According to PBEsol, Al2 Pd4 Sc1 Ti1 (P4/mmm) has a cell volume per atom of 15.2 A^3/atom.

According to r²SCANh, F6 Sr1 V1 (R-3m) (+2% biaxial strain in the (11-20) plane) has a cell volume per atom of 12.8 A^3/atom.

At the PBEsol level, NiPtBr6 (R-3) (remark: not the ground state) shows a cell volume per atom of 23.6 A^3/atom.

According to r2SCAN, MgHf2Pt2 (Immm) has a cell volume per atom of 18.6 A^3/atom.

At the HISS level, Cu1 Te2 (Pnnm) shows a cell volume per atom of 25.2 A^3/atom.

At the PBEsol level, BaYNi2Si2 (P4mm) shows a cell volume per atom of 20.2 A^3/atom.

At the OFR2 level, Y2PdGe (Amm2) shows a cell volume per atom of 22.3 A^3/atom.

Experimentally, unstrained Cd2SnO4 (Pbam) has a volume of 12.51 Å³/atom (diffraction). At the MACE-MPA-0 (machine-learned potential) level, Cd2SnO4 (Pbam) (-1.2% biaxial strain in the (100) plane) shows a cell volume per atom of 13.0 A^3/atom.

According to PET-OMat-S (machine-learned potential), Be1 S2 Se1 Te1 Zn3 (Pmm2) has a cell volume per atom of 21.5 A^3/atom.

According to r2SCAN, Cu2 Hg1 S4 Si1 (I-42m) has a cell volume per atom of 19.2 A^3/atom.

According to LDA, Ca2 Te3 Zn1 (P-3m1) has a cell volume per atom of 27.3 A^3/atom.

At the r²SCAN+rVV10 level, Au2 In1 Ni1 (P4/mmm) shows a cell volume per atom of 16.3 A^3/atom.

At the Stillinger-Weber (force field) level, Cd1 Se2 Te3 Zn4 (R3m) (-1% uniaxial strain along [1-100]) shows a cell volume per atom of 26.8 A^3/atom.

In experiments on O2 Sr1 Zn1 (Pnma) at ambient pressure, the volume is 13.90 Å³/atom (diffraction). At the HSE06 level, O2 Sr1 Zn1 (R-3m) (at 6 GPa) shows a cell volume per atom of 17.3 A^3/atom.

At the TPSS level, Cs2Pb2STe2 (C2/m) shows a cell volume per atom of 46.1 A^3/atom.

At the PET-OMat-S (machine-learned potential) level, CuNbGe (I4/mmm) shows a cell volume per atom of 15.1 A^3/atom.

At the PET-MAD-S 1.6 (machine-learned potential) level, As1 Bi1 Cu2 Sb2 Sn2 (C2) shows a cell volume per atom of 28.1 A^3/atom.

At the rVV10 level, P2 Te3 (C2/m) shows a cell volume per atom of 28.4 A^3/atom.

At the PBEsol level, Ca1 Sc1 Zn4 (Pmmm) (+2% biaxial strain in the (001) plane) shows a cell volume per atom of 18.8 A^3/atom.

At the PBEsol level, Bi12 O20 Sn1 (I23) shows a cell volume per atom of 16.0 A^3/atom.

At the PBEsol level, Mg3 Pb1 Se1 Te3 (P3m1) shows a cell volume per atom of 34.0 A^3/atom.

At the HSE06 level, elpasolite Cs2KAlF6 (Fm-3m) shows a cell volume per atom of 17.9 A^3/atom.

According to PBEsol, Bi1 Br6 In1 Rb2 (R3) has a cell volume per atom of 38.9 A^3/atom.

At the AM05 level, Al1 Ga2 La1 O6 (R-3) shows a cell volume per atom of 12.6 A^3/atom.